| Crystal | Space group | System | measured | Theory | Remark | Result |
|---|---|---|---|---|---|---|
| Sc2SbSe | R-3m | -3.6% biaxial strain in the (11-20) plane | - | DFT (PBEsol) | - | V/N 21.0 Å³ per atom |
| tetragonal Rb₂VBr₅ | I4mm, No. 107 | ε = -2.4% along [001], all other strain components zero | - | mBEEF | doubtful: the average over energy may be far from the value at the Fermi level itself, and can even change the other way | density of states within about 0.2 eV of the Fermi energy 0.696 states/eV per atom |
| monoclinic Au₈AgSn₂ | C2/m, No. 12 | - | - | BLYP | - | density of states within about 0.4 eV of the Fermi energy 0.286 states/eV per atom |
| tetragonal Co₂MnGa | P4/mmm, No. 123 | relaxed from P4/mmm polymorph 2 | Co2MnGa (L21 full Heusler, Fm-3m): Debye temperature = 360 K (single crystal, calorimetric, specific heat) | DFT (PBEsol) | - | polycrystalline Poisson's ratio ν (Hill average) 0.302; isotropic aggregate VP 6.192 km/s; polycrystalline shear wave velocity 3.296 km/s; ΘD (elastic) 489.7 K |
| RbO4Cl | P42/nmc | on the lattice of CsO4Cl | - | DFT (PBEsol) | - | mean NN distance 1.758 Å; mean distance d_avg of the 12 nearest atoms from the Rb site 3.278 Å |
| trigonal FeAg₂Cu₃Sn₆ | P3m1, No. 156 | - | - | r2SCAN meta-GGA | - | spectral reflectance at 589 nm 73.83 %; index of refraction n for 589 nm light 2.354; k at 589 nm 4.974; index of refraction n for 193 nm light 0.862; k at 193 nm 1.939 |
| tetragonal Zr₂MnIr₂NiAl₂ | P4̄m2, No. 115 | - | - | DFT (PBEsol) | - | E_f -0.70 eV atom⁻¹ |
| tetragonal TiW₂Al₅ | P4/mmm, No. 123 | - | - | r2SCAN meta-GGA | - | spectral reflectance at 589 nm 53.61 %; index of refraction n for 589 nm light 4.398; k at 589 nm 2.963; index of refraction n for 193 nm light 2.268; k at 193 nm 2.557 |